First-principles data

When BaI2F8 (#82) is calculated with r²SCAN, the calculated lowest direct energy gap with spin–orbit effects is 3.51 eV.
We ran r2SCAN+U+rVV10 shifted to the HSE06 gap on KSrCrBr6 (P-31c) and found that its zero-frequency electronic refractive index is 1.82, its electronic contribution to the dielectric constant is 3.31, its n at 589 nm is 1.88, its birefringence in the long-wavelength limit is 0.015, its birefringence at 589 nm is 0.015 and its ν_d is 16.
We ran r²SCAN on RhZn2Ga (#194) and found that its Rh–Ga nearest-neighbor distance is 2.41 angstrom and its Rh–Zn nearest-neighbor distance is 2.59 angstrom.
We ran r²SCAN on Ba2AgAu4In3 (#115) and found that its unscreened intraband plasma energy is 4.45 eV, its lowest bare plasma energy over all polarisations is 3.69 eV, its lowest volume plasmon energy E_p is 7.87 eV, its −Re(ε)/Im(ε) at a wavelength of 633 nm is 0.66, its total solar absorptance of an opaque surface is 33 % and its visible light transmittance of a 10 nm film is 33 %.
When Na5AmO6 (C2/m) is calculated with r2SCAN shifted to the HSE06 gap with spin–orbit coupling, the zero-frequency electronic refractive index is 1.86, the electronic contribution to the dielectric constant is 3.45, the n at 589 nm is 1.91, the birefringence in the long-wavelength limit is 0.009, the birefringence at 589 nm is 0.011 and the ν_d is 25.
We ran r2SCAN with spin–orbit coupling on MnTeO4 (#13) and found that its MAE per unit volume is 0.20 MJ/m³ and its MAE is 0.087 meV per magnetic atom.
We ran r²SCAN on Fe2CoRh8 (#12) and found that its average partial charge on iron by Bader partitioning is 0.69 e, its average partial charge on cobalt by Bader partitioning is 0.46 e and its average partial charge on rhodium by Bader partitioning is -0.23 e.
We ran r²SCAN on the 237Np Mössbauer spectrum of CsRbNpF6 (P-31c) and found that its Np isomer shift δ (vs. NpAl2) is -6 mm/s.
We ran r2SCAN+rVV10 on ZnGaAlTe4 (#82) and found that its pressure coefficient of the band gap dE_g/dP is -81.5 meV/GPa, its calculated slope of E_g versus the natural logarithm of volume is 3.06 eV and its hydrostatic bulk modulus is 37.6 GPa.
We ran r²SCAN on MgCo6As3P (#38) and found that its net magnetic moment μ is 0.0 μB/atom.
When BaPdO3 (#194) is calculated with r²SCAN, the V/N is 15 Å3/atom.
We ran r²SCAN on La4Pd12Al (#229) and found that its La 5d partial density of states at the Fermi level per eV per La atom is 0.16, its La 4f partial density of states at the Fermi level per eV per La atom is 0.035, its Pd 4d partial density of states at the Fermi level per eV per Pd atom is 0.081 and its Al 3p partial density of states at the Fermi level per eV per Al atom is 0.77.
When LuNiBC (P4/nmm) is calculated with r²SCAN, the shear modulus μ is 106 GPa, the Young's modulus is 264 GPa, the Poisson ratio (ν) is 0.25, the calculated density is 9.38 g/cm3, the hydrostatic bulk modulus is 178 GPa and the elastic anisotropy (universal index) is 0.21.
We ran r²SCAN on SrW2Si2C (#123) and found that its D(E_F) with spin-orbit interaction is 0.43 per eV per atom.
When CoPt6Ga (P4/mmm) is calculated with r²SCAN, the net magnetic moment μ is 0.0 μB/atom.
We ran r²SCAN on Mo2Co3Rh3 (Pm) and found that its shear modulus μ is 120 GPa, its Young's modulus is 309 GPa, its Poisson ratio (ν) is 0.29, its calculated density is 10.8 g/cm3, its hydrostatic bulk modulus is 249 GPa and its elastic anisotropy (universal index) is 0.20.
We ran r²SCAN on Ba2Cu6P5 (#139) and found that its E_form is -0.5 eV/atom.
In experiments on CuInSe2 (I-42d), the volume is 24.24 Å³/atom (diffraction). We ran r2SCAN+rVV10 on CuInSe2 (#156) and found that its V/N is 24 Å3/atom.
We ran r²SCAN on Zr5NbC5 (C2/m) (remark: metallic, and in good metals electrons carry most of the heat) and found that its ratio of bulk modulus to shear modulus is 1.46, its longitudinal sound velocity is 7.84 km/s, its shear sound velocity is 4.69 km/s, its mean sound speed is 5.19 km/s, its T_D is 644 K and its amorphous limit of the lattice thermal conductivity is 1.7 W/m-K.
We ran r²SCAN on CuAu6Al3 (#11) and found that its Bader volume averaged over Cu sites is 12.1 Å^3, its Bader volume averaged over Au sites is 23.2 Å^3 and its Bader volume averaged over Al sites is 7.2 Å^3.
When SrBi2Ta2O9 (Cmc21) is calculated with r2SCAN+rVV10, the E_form is -2.5 eV/atom.
We ran r²SCAN on Hf4C2AsTe (#187) and found that its As 4p-band center vs. E_F (occupied states) is -3.00 eV, its tellurium 5s occupation number per atom is 1.6, its Te 5s-band center vs. E_F (occupied states) is -12.62 eV, its tellurium 5p occupation number per atom is 4.3 and its Te 5p-band center vs. E_F (occupied states) is -4.29 eV.
When InGaUCl6 (P-31c) is calculated with r2SCAN+U, the indium 5s occupation number per atom is 1.9, the occupied In 5s band centre relative to the VBM is -2.41 eV, the indium 5p occupation number per atom is 0.6, the gallium 4s occupation number per atom is 2.0, the occupied Ga 4s band centre relative to the VBM is -3.03 eV and the gallium 4p occupation number per atom is 0.8.
When Au2BiSb (R-3m) is calculated with HSE, the calculated electronic band gap is 0.0 eV.